Computed values

Q: What does DFT-r2SCAN give for InBN2 [P-4m2, No. 115] (at p = 3 GPa)?
A: The calculated E_g (direct) is 1.167 eV.

Q: What does DFT-PBEsol give for GeSiC2 [R3m, No. 160]?
A: The mean atomic volume is 11.1 Å3/atom.

Task: estimate the DFT-PBEsol result for CaTi2Cu3 [P4/mmm, No. 123] (constrained to the CaTi2Ir3 lattice).
Answer: N(E) within ~0.2 eV of E_F 0.927 states/eV per atom, spin polarization around the Fermi energy 5.06 % and largest local spin magnetic moment μ_spin 0.387 μ_B

Task: estimate the r2SCAN+SOC result for weberite-type La3TaO7 [Cmcm, No. 63] (uniaxially strained by -2% along [010]).
Answer: strain energy per atom 2.749 meV per atom and uniaxial stress (+ tensile, − compressive) -2.976 GPa

Experimentally, GaAl2N3 (alloy, P63mc) has a band gap of 4.87 eV (film, optical transmittance and reflectance).
Q: What does GLLB-SC give for GaAl2N3 [Immm] (-0.8% uniaxial strain along [010])?
A: The calculated E_g (direct) is 4.942 eV.

Task: estimate the GFN1-xTB (tight binding) result for Ti4N3 [Cmmm] (-1.5% uniaxial strain along [010]).
Answer: strain energy per atom 1.399 meV per atom and uniaxial stress (+ tensile, − compressive) -2.018 GPa

Task: estimate the DFT-r2SCAN result for MgHg4S3Te2 [I-4m2] (remark: doubtful: the gap is so narrow that the bands may be inverted).
Answer: hole effective mass (harmonic mean over directions) 0.094 m0

Task: estimate the rev-vdW-DF2 result for Ge2S3Se [Pm, No. 6].
Answer: mean atomic volume 20.8 Å3/atom

Q: What does TASK give for CdZnGeSe4 [I-4] (remark: doubtful)?
A: The hole effective mass (harmonic mean over directions) is 0.437 m0.

Q: What does rVV10 give for WPtS3Se [Cm, No. 8]?
A: The bulk modulus K is 44 GPa.

When unstrained K2SnSe3 (triclinic, P-1) is measured, the density is 3.53 g/cm³ (single crystal, calculated from X-ray cell).
Q: What does DFT-r2SCAN give for K2SnSe3 [P-1, No. 2] ((001) biaxial strain, ε = -1%)?
A: The unit cell dimension a is 6.869 Å, the lattice constant b is 7.575 Å, the c lattice constant is 8.740 Å, the density ρ is 3.585 g cm⁻³, the mean nearest-neighbor separation is 2.791 Å and the shortest Se–X distance (X in the first shell) is 2.475 Å.

Task: estimate the r2SCAN+rVV10 result for Ta3Cu [P4/mmm].
Answer: N(E) within ~0.2 eV of E_F 0.884 states/eV per atom and average electron speed at the Fermi level 3.676 10⁵ m/s

Q: What does HSE06+BSE give for Cs2GeF2Cl4 [I4/mmm, No. 139] ((001) biaxial strain, ε = +1%)?
A: The binding energy of the lowest Q = 0 exciton is 1.822 eV, the first bright exciton energy E_X is 3.490 eV and the n at 589 nm including e–h interaction is 1.732.

Task: estimate the HSE06+D3(BJ) result for TiPt2S3Se3 [Cm, No. 8].
Answer: calculated band gap E_g 0.87 eV

Task: estimate the rVV10 result for NiAgC4N4 [Cmcm, No. 63] (remark: doubtful: two programs disagree under rVV10).
Answer: net spin moment 0.10 μ_B/atom

Q: What does DFT-r2SCAN give for Al4As3Sb [Pmm2, No. 25] ((001) biaxial strain, ε = +0.5%) (remark: without LO-TO splitting)?
A: The highest Γ-point phonon frequency is 377 1/cm.

Task: estimate the DFT-r2SCAN result for Pt2Co5NiGe4 [Fmm2, No. 42] (remark: doubtful; without LO-TO splitting).
Answer: highest Γ-point phonon frequency 328 1/cm

Q: What does DFT-PBEsol give for NaTl2GaF6 [P-3m1, No. 164]?
A: The heat of formation is -2.31 eV atom⁻¹.

Task: estimate the PBEsol+SOC result for Fe4GaAlSn2 [Pmmm].
Answer: N(E) within ~0.2 eV of E_F 0.928 states/eV per atom, largest local spin magnetic moment μ_spin 0.373 μ_B and magnitude of the largest atomic orbital magnetic moment 0.023 μ_B

Task: estimate the SOGGA11-X result for AlSe [R3m].
Answer: calculated band gap E_g 3.54 eV

Q: What does r2SCAN+D3(BJ) give for MgCu2GeTe4 [I-42m] (+4.5% biaxial strain in the (001) plane, other dimensions held) (remark: doubtful: the gap is so narrow that the bands may be crossed or inverted)?
A: The calculated E_g (direct) is 0.130 eV.

Q: What does CHGNet 0.3.0 (machine-learned potential) give for dicalcium cuprate (Ca2CuO3) [Immm, No. 71] ((100) biaxial strain, ε = -2%)?
A: The lowest zone-center optical phonon frequency (negative if imaginary) is 103.8 1/cm.

Q: What does DFT-PBEsol give for HgP2 [Pna21]?
A: The heat of formation is 0.00 eV atom⁻¹.

Q: What does DFT-PBEsol give for Cd2ZnSe3 [Cm]?
A: The mean atomic volume is 26.1 Å3/atom.